compound & space group & system & method & theoretical band-gap energy [eV] & measured \\
\hline
AlGa3Se4Te2 & Cm & - & HSE06 hybrid DFT & 1.73 & - \\
monoclinic disodium cyanamide (Na$_2$CN$_2$) & C2/m & - & r2SCAN0 & 5.60 & - \\
IrSiGe & Pmn21 & - & DFT (PBEsol) & 0.00 & - \\
tetragonal Pt$_3$ZrMg$_2$ & P4/mmm & - & HSE06 hybrid DFT & 0.00 & - \\
hexagonal GaV$_4$GeC$_2$ & P$\bar{6}$m2 & - & HSE06 hybrid DFT & 0.00 & - \\
trigonal ordered Mg$_{0.5}$Hg$_{0.5}$S$_{0.25}$Se$_{0.75}$ & P3m1 & in the unit cell of Cd$_2$Hg$_2$SSe$_3$ & HISS+SOC & 1.17 & - \\
chalcopyrite silver aluminum sulfide & - & - & DFT (PBEsol) & 1.83 & band gap 3.13 eV (single crystal, room-temperature gap) \\
trigonal AlBaSb$_2$O$_8$ & P$\bar{3}$m1 & - & HSE06 hybrid DFT & 0.00 & - \\